## scheelite-type BaWO4
DD-r²SCANH with spin-orbit coupling results
calculated band-gap energy: 7.86 eV

## orthorhombic ThNF (Pnma, #62)
DFT-r2SCAN results
calculated band-gap energy: 2.74 eV
experiment: ThNF (R-3m): band gap = 3.0 eV (approximate experimental value)

## orthorhombic K3FeO4 (Fmm2, #42)
r²SCAN+U results
calculated band-gap energy: 1.08 eV

## Pr2Sm2O4Se3 (Amm2)
DFT-HSE06 results
remark: 4f levels left out
calculated band-gap energy: 2.23 eV

## matlockite-type BaIF
rev-vdW-DF2 results
calculated band-gap energy: 3.87 eV

## trigonal Mg2HfNb6O11 (P-3m1, #164)
HSE06 with spin-orbit coupling results
calculated band-gap energy: 0.12 eV

## Pd6Ge2P (Pnma)
DFT-r2SCAN results
calculated band-gap energy: 0.00 eV

## tetragonal Cd2Al2S5 (P-4, #81)
DFT-HSE06 results
calculated band-gap energy: 3.36 eV